Calculated properties

NbMoS3Se (P3m1) | r2SCAN+rVV10 | density of states within about 0.2 eV of the Fermi level: 0.481 states/eV per atom
Rb3AgTe (P63/m, No. 176) | PBEsol | volume: 42 Å³ per atom
BeHg2Zn2Se5 (I-4m2, No. 119), under uniaxial strain of +1.2% in the [100] direction | r²SCAN | volume: 24 Å³ per atom
CeSeH (P63/mmc, No. 194) | PBEsol | lattice constant a: 3.956 Å | lattice constant c: 7.749 Å | density: 6.961 g/cm³ | mean distance to the nearest neighbour: 2.521 Å; vs experiment: a = 4.064 Å
Cs3RbAg2P2 (Pm, No. 6) | HSE06 | theoretical smallest direct gap: 1.603 eV | hole mass (harmonic mean over directions): 1.348 m_e | shear modulus (Hill average): 6.83 GPa | Young's modulus (Hill average): 18.24 GPa | Poisson's ratio (Hill average): 0.335 | longitudinal speed of sound in a polycrystal: 2.459 km/s
MgYCu2 (Fm-3m, No. 225) | LDA | density of states within about 0.2 eV of the Fermi level: 0.793 states/eV per atom | mean Fermi velocity: 4.592 10⁵ m/s
SnGeSi (Imm2) | HSE12s | theoretical smallest direct gap: 0.566 eV
BaNi3Zn2 (P6/mmm) | MACE-MPA-0 (machine-learned potential) | shear modulus (Hill average): 31.03 GPa | Young's modulus (Hill average): 81.18 GPa | elastic constant C11: 103.7 GPa | elastic constant C12: 49.31 GPa | elastic constant C13: 49.58 GPa | elastic constant C33: 134.4 GPa
SrMgCu2 (R-3m) | BLYP | volume: 24 Å³ per atom
Mg2Zn4Se3S2Te (P1, No. 1) | r²SCAN | volume: 24 Å³ per atom
Mg3Y (Pm-3m, No. 221) | LDA | volume: 24 Å³ per atom
Sc8CuRuRh2 (I4/mmm) | HSE06 | theoretical band gap: 0.0 eV
GaScAl2N4 (Cm, No. 8) | rVV10 (remark: doubtful: it includes the strain energy of another functional's geometry) | formation energy: -1.1 eV per atom
KCdSb (P63/mmc, No. 194) | HSE06 (remark: without LO-TO splitting) | highest zone-center phonon: 168 cm⁻¹
In3AlNAs3 (Cm, No. 8) | PBEsol | mean distance from the As site to its 4 nearest neighbours: 2.576 Å
HfPbGe2O8 (C2/m), on the lattice of HfSnGe2O8 | LAK | theoretical smallest direct gap: 2.247 eV
FrCsAgGaF6 (F-43m, No. 216) | EV93 (remark: doubtful) | hole mass (harmonic mean over directions): 2.425 m_e
CuInSn (Ima2, No. 46) | r²SCAN | lowest optical phonon at the zone centre (negative if imaginary): 70.50 cm⁻¹
Mg3Cd3S4Se2 (P4mm, No. 99) | PBEsol | formation energy: -0.9 eV per atom
α-quartz silica | HSE06 | theoretical band gap: 7.8 eV; vs experiment: band gap = 9.0 eV (quartz, approximate)
Ti3Te (Pm-3n, No. 223) | PBEsol (remark: without LO-TO splitting) | highest zone-center phonon: 277 cm⁻¹
CaInCrF6 (P312, No. 149) | SevenNet-l3i5 (machine-learned potential) | shear modulus (Hill average): 10.34 GPa | Young's modulus (Hill average): 27.87 GPa | elastic constant C11: 59.13 GPa | elastic constant C12: 38.48 GPa | elastic constant C13: 19.37 GPa | elastic constant C33: 30.01 GPa
MgAg2SnS4 (I-42m, No. 121) | PBEsol | formation energy: -0.5 eV per atom
Ti3Pt2PdIn2Al (Amm2, No. 38) | AM05 | theoretical band gap: 0.0 eV
MoCu2Au2 (P-3m1) | OFR2 | formation energy: 0.2 eV per atom
Au2AgSn (P4/mmm, No. 123) | PBEsol (remark: without LO-TO splitting) | highest zone-center phonon: 155 cm⁻¹
MoTaW4 (Cmmm, No. 65) | r²SCAN | phonon-limited resistivity at 300 K: 5 μΩ cm
Nb4CN3 (Amm2, No. 38) | PBEsol+DMFT | largest lasting moment of a d shell in the paramagnet: 0.083 μB | largest instantaneous moment of a d shell: 1.607 μB | mass enhancement of the quasiparticles: 1.084
TiRu2Al3 (Pm, No. 6) | PET-MAD-S 1.6 (machine-learned potential) | formation energy: -0.5 eV per atom
Zn2C (P63/mmc, No. 194), fixed Al2C cell | PBEsol | lowest optical phonon at the zone centre (negative if imaginary): 21.39 cm⁻¹
Sn2Hg4Se5Te (P3m1, No. 156) | PET-OMAD-S (machine-learned potential) | bulk modulus: 30 GPa
CdZnSeTe (I212121, No. 24) | PBEsol+D3(BJ) | theoretical band gap: 0.7 eV